First-principles data

compound  space group  case  experiment  method  remark  result
tetragonal ZrVAg  P4/nmm  P = 7.5 GPa  -  AM05  -  average volume per atom 16.3 A^3/atom
monoclinic ZnC₄H₄Se₂S₂  C2  -  -  r2SCAN+D3(BJ)  -  mean electronic dielectric constant ε_∞ 3.788; directionally averaged long-wavelength refractive index 1.946
cubic HfAuCuIn  F4̄3m  -  -  MS1  -  density of states within about 0.2 eV of the Fermi energy 0.314 states/eV per atom; average electron speed at the Fermi level 7.493 10⁵ m/s
orthorhombic copper germanium selenide  -  -1% isotropic strain within the (010) plane  unstrained Cu2GeSe3 (Imm2): band gap = 0.78 eV  HSE12s  doubtful  calculated E_g 0.35 eV
RbN3  P4/mmm  -  -  LDA  -  average volume per atom 17.5 A^3/atom
Mg2CdO3  P-3m1  +0.8% biaxial strain in the (10-10) plane  -  r2SCAN  -  lowest zone-center optical phonon frequency (negative if imaginary) 128.2 cm^-1; average lattice thermal conductivity at 300 K 9.653 W m⁻¹ K⁻¹; phonon thermal conductivity perpendicular to the c-axis at 300 K 10.81 W m⁻¹ K⁻¹; average lattice thermal conductivity of the isotopically pure crystal at 300 K 9.946 W m⁻¹ K⁻¹
LuCuO2  R-3m  -  -  MS2  doubtful: it includes the strain energy of another functional's geometry  heat of formation -2.42 eV atom⁻¹
orthorhombic LaYPdCu  Amm2  -  -  HSE06  -  calculated E_g 0.00 eV